DFT (LDA) gives C49 TiSi2 a volume of 13.6 Å^3/atom. When TiSi2 (Fddd) is measured, the volume is 14.14 Å³/atom (diffraction). DFT-r2SCAN gives orthorhombic GaCo3FeDy (Cccm, orthorhombic) a volume of 14.5 Å^3/atom. DFT-r2SCAN predicts that triclinic RuZr8Y7N16 (P-1, triclinic) has a volume of 12.9 Å^3/atom. DFT-r2SCAN gives ThCr2Si2-type Co2SmSi2 a volume of 14.9 Å^3/atom. r2SCAN+rVV10 gives V3WTe7Se (R3m) a volume of 25.4 Å^3/atom. DFT-r2SCAN predicts that orthorhombic ScTbS3 (Pnma, orthorhombic) has a volume of 21.4 Å^3/atom. DFT-PBEsol gives orthorhombic Sn3InNb12 (Pmmm, orthorhombic) a volume of 18.2 Å^3/atom. r2SCAN+rVV10 predicts that orthorhombic Al2Cu9Y3 (Immm, orthorhombic) has a volume of 15.8 Å^3/atom. DFT-r2SCAN predicts that orthorhombic Al7Au4Y3 (Immm, orthorhombic) has a volume of 19.3 Å^3/atom. r2SCAN+rVV10 predicts that rhombohedral K3SbSe4 (R3c, rhombohedral) has a volume of 31.4 Å^3/atom. Measurements on it find a volume of 31.74 Å³/atom (diffraction). DFT-r2SCAN predicts that Li3Sc5S8 (R-3m) has a volume of 17.6 Å^3/atom. DFT-HSE06 gives zinc-blende InAs (F-43m) a volume of 28.5 Å^3/atom. Measurements on InAs (F-43m) find a volume of 27.79 Å³/atom (diffraction). r2SCAN+rVV10 predicts that CuAu-ordered In0.5Al0.5As (P-4m2, tetragonal) has a volume of 25.2 Å^3/atom. r2SCAN+rVV10 predicts that monoclinic Nb3SbTe3 (P21/m, monoclinic) has a volume of 25.8 Å^3/atom. DFT-r2SCAN predicts that cubic Ta3Hf3N (Fd-3m, cubic) has a volume of 17.5 Å^3/atom. DFT-r2SCAN predicts that monoclinic Ti7SiO16 (Pc, monoclinic) has a volume of 9.9 Å^3/atom. r2SCAN+rVV10 predicts that Hf3V2Ge3 (P63/mcm) has a volume of 16.7 Å^3/atom. r2SCAN+rVV10 gives tetragonal Ti2Ca2BaO7 (I4/mmm, tetragonal) a volume of 12.5 Å^3/atom. DFT-r2SCAN predicts that cubic RuWTa2 (Fm-3m, cubic) has a volume of 16.2 Å^3/atom. r2SCAN+U predicts that monoclinic V3CaO6 (P21/c, monoclinic) has a volume of 10.8 Å^3/atom. r2SCAN+rVV10 gives Cu2GeTeS2 (Cc) a volume of 20.6 Å^3/atom. r2SCAN+rVV10 gives Ga2SiS (I-42d) a volume of 21.3 Å^3/atom. r2SCAN+rVV10 gives BiGeTe3 (R-3) a volume of 34.1 Å^3/atom. r2SCAN+rVV10 predicts that hexagonal AlIrU (P-62m, hexagonal) has a volume of 18.7 Å^3/atom. r2SCAN+rVV10 gives tetragonal Ga5CoTi (P4/mmm, tetragonal) a volume of 14.8 Å^3/atom. DFT-r2SCAN predicts that CsTaWO6 (Imma) has a volume of 15.6 Å^3/atom. DFT-r2SCAN gives rhombohedral Ni6ScGe4 (R-3m, rhombohedral) a volume of 12.7 Å^3/atom. DFT-r2SCAN predicts that orthorhombic Ga3ZnSm2 (Fmmm, orthorhombic) has a volume of 21.7 Å^3/atom. DFT-r2SCAN gives ScCu4Sn (I-4m2) (no spin) a volume of 14.6 Å^3/atom. DFT-r2SCAN predicts that Ba24Hf5MoO36 (P-3) has a volume of 18.2 Å^3/atom. DFT-r2SCAN predicts that hexagonal Zn3Co (P63/mmc, hexagonal) has a volume of 12.8 Å^3/atom. DFT-r2SCAN predicts that rhombohedral NbNaO3 (R3c, rhombohedral) has a volume of 12.0 Å^3/atom. In the lab, NbNaO3 (R3c) shows a volume of 11.93 Å³/atom (84 K, diffraction).